DFT (r2SCAN) run on tetragonal AsBr2Cl4Cs2Na (space group I4/mmm, No. 139) finished: volume = 31.0 Å³ per atom
r2SCAN-L run on CsScO2 (space group P4/nmm) finished: volume = 19.2 Å³ per atom
optB88-vdW run on rhombohedral CaGa6Li3Ru2 (space group R3m, No. 160) (remark: doubtful: it includes the strain energy of another functional's geometry) finished: energy of mixing from Ca2RuGa3 and Li2RuGa3 in the R-3m structure = 3.000 meV/atom
DD-r2SCANH run on rhombohedral CdCl6In2Pb (space group R3, No. 146) finished: calculated band gap = 4.57 eV
DFT (LDA) run on tetragonal Ca8GeP2Sn (space group I4/mmm, No. 139), at a pressure of 2 GPa finished: lowest optical phonon at the zone centre (negative if imaginary) = 84.86 cm⁻¹
DFT (PBEsol) run on tetragonal BDyPtRh2 (space group P4/mmm, No. 123) finished: density = 13.04 g/cm³, mean distance to the nearest neighbour = 2.263 Å, lattice constant a = 4.185 Å, lattice constant c = 4.176 Å, mean distance from the Dy site to its 12 nearest neighbours = 2.957 Å
HISS run on monoclinic AgHgMg2Zn2 (space group C2/m, No. 12) finished: calculated band gap = 0.00 eV
DFT (PBEsol) run on tetragonal NiPd2V (space group P4/mmm, No. 123) finished: density of states within about 0.2 eV of the Fermi level = 1.274 states/eV per atom, mean Fermi velocity = 3.085 10⁵ m/s, shear modulus (Hill average) = 90.64 GPa, Young's modulus (Hill average) = 238.6 GPa, elastic constant C11 = 371.9 GPa, elastic constant C12 = 110.0 GPa
DFT (r2SCAN) run on Hf3PbO8 (space group Immm), -3% biaxial strain in the (001) plane finished: longest distance from Hf to its first shell of neighbours = 2.088 Å, strain normal to the (001) plane = 1.219 %
r2SCAN+rVV10 run on FeNi2Cu (space group P4/mmm), on the lattice of FePd2Cu finished: net moment = 1.12 μB per atom
LDA (VWN) run on tetragonal MoSnW (space group I4/mmm, No. 139), at a pressure of 4.5 GPa finished: density of states within about 0.2 eV of the Fermi level = 0.344 states/eV per atom
DFT (PBEsol) run on Zn2SnGeSb4 (space group I-4) finished: volume = 29.5 Å³ per atom
DFT (r2SCAN) run on tetragonal InTi3 (space group P4/mmm, No. 123) finished: resistivity times mean free path, ρλ (in the basal plane) = 8.269 10⁻¹⁶ Ω m², resistivity times mean free path, ρλ (along c) = 23.88 10⁻¹⁶ Ω m²
r2SCAN+D3(BJ)-ATM run on alpha-AuF6O2, at a pressure of 3 GPa finished: volume = 11.8 Å³ per atom [expt.: AuF6O2 (P-1) at ambient pressure: volume = 13.06 Å³/atom (diffraction)]
r2SCAN+D3(BJ) run on rhombohedral F6Ge4S (space group R3, No. 146), at a pressure of 4.5 GPa (remark: without LO-TO splitting) finished: top optical phonon = 497 cm⁻¹
TASK run on rhombohedral CsRhS2 (space group R-3m, No. 166) finished: mean electron mass = 0.49 electron masses